[PBEsol] orthorhombic SiCO4 in C222_1, no. 20: lattice parameter a = 6.263 Å, lattice parameter b = 6.266 Å, unit-cell parameter c = 6.236 Å
[r²SCAN] cubic Cs2NaInCl6 (110) surface in Fm-3m, no. 225, t_film = 11.1 Å: E_vac − E_CBM = 3.57 eV
[PBEsol] anti-ThCr2Si2-type Gd2BiO2 (101) surface, t_film = 3.7 Å: magnetization M = 2.75 Bohr magnetons per atom
[PBE+rVV10L] trigonal ordered Sc0.5Al0.5HfZrN in P3m1, no. 156: electronic DOS in a window of about ±0.4 eV centered on the Fermi energy = 0.661 states/eV per atom
[LDA] CdCl2-type CoCl2 in R-3m, no. 166, isolated sheet, 2L: maximum local spin moment = 2.406 μB
[PBEsol] tetragonal Sr4As2O (100) surface in I4/mmm, no. 139, t_film = 9.6 Å: surface energy per unit area = 0.71 J/m2
[PBE] rhombohedral CoCuSi4 (11-20) surface in R-3m, no. 166, t_film = 3.8 Å: theoretical band-gap energy = 0.00 eV
[TASK] tetragonal ordered AlP0.5As0.5 in P-4m2, no. 115, neutral V_{As} (site 2 of 2), periodic cell with 24 atoms (remark: doubtful): total spin magnetic moment of the cell = 0.354 μB, maximum local spin moment = 0.042 μB
[r²SCAN] WSSe in P-3m1, sheet, 4 layers: E_vac − E_CBM = 3.64 eV
[r²SCAN] Ag in Fm-3m, (111) surface, 7.2 Å film (remark: doubtful): electronic DOS in a window of about ±0.2 eV centered on the Fermi energy = 0.292 states/eV per atom
[r²SCAN] rhombohedral InScO3 (11-20) surface in R3c, no. 161, t_film = 8.2 Å: E_vac − E_CBM = 4.23 eV
[RPBE+D3] beta-BeO (001) surface, t_film = 12.1 Å: ionization potential = 6.56 eV
[PBEsol] rutile FeF2 in P42/mnm: maximum local spin moment = 3.487 μB; vs expt.: ordered moment 3.93 μB (rutile, single crystal, for Fe, high-energy nonresonant magnetic x-ray diffraction)
[r²SCAN] face-centered cubic Y: electronic DOS in a window of about ±0.4 eV centered on the Fermi energy = 1.655 states/eV per atom, VRH Young's modulus = 45.75 GPa, single-crystal elastic constant C11 = 50.12 GPa, single-crystal elastic constant C12 = 31.90 GPa, single-crystal elastic constant C44 = 27.31 GPa; vs expt.: Y (P63/mmc): Young's modulus 63 GPa (polycrystal, 298 K)
[r²SCAN] C15 NbCr2 in Fd-3m, no. 227, neutral V_{Cr}, Nb-rich limit, 24-atom supercell: E_f = 2.91 eV
[PBEsol] θ-Al2O3 (001) surface, t_film = 16.4 Å: surface energy per unit area = 1.67 J/m2; vs expt.: Al2O3 (phase not stated): mean surface energy 0.905 J/m² (polycrystal)
[PBEsol] rhombohedral InGaNAs in R3m, no. 160 (remark: doubtful): average Fermi velocity = 4.571 10⁵ m/s
[MACE-MPA-0 (machine-learned potential)] In4AlP3As2 in Cm: cell volume per atom = 26.4 A^3/atom
[PBEsol] orthorhombic Zn3SO2 (110) surface in Cmc2_1, no. 36, t_film = 5.1 Å: ionization potential = 6.32 eV
[MACE-MPA-0+D3(BJ) (machine-learned potential)] Bi2ScAlO6 in R3: formation energy from the elements = -2.46 eV/atom
[PBEsol] orthorhombic Al2ZrO5 in Cmcm, no. 63: formation energy from the elements = -3.20 eV/atom
[PBEsol] trigonal In3Ga2AlN6 in P3m1, no. 156, Zn_{In} (site 1 of 3), 16.7% Zn-doped: lattice parameter a = 3.313 Å, unit-cell parameter c = 16.29 Å, average distance from the dopant site to its 4 nearest neighbors = 2.013 Å, relative change in mean atomic volume = -2.492 %
[PBE] TiTaSi4 in P21/m, neutral Si vacancy (site 4 of 4), 24-atom cell: electronic DOS in a window of about ±0.4 eV centered on the Fermi energy = 0.332 states/eV per atom
[PBEsol] Ga5P4As in Cm, Sn substituting for Ga (site 2 of 5), 1 in 15: lattice parameter a = 12.92 Å, lattice parameter b = 3.909 Å, unit-cell parameter c = 9.531 Å, average distance from the dopant site to its 4 nearest neighbors = 2.539 Å, relative change in mean atomic volume = 1.992 %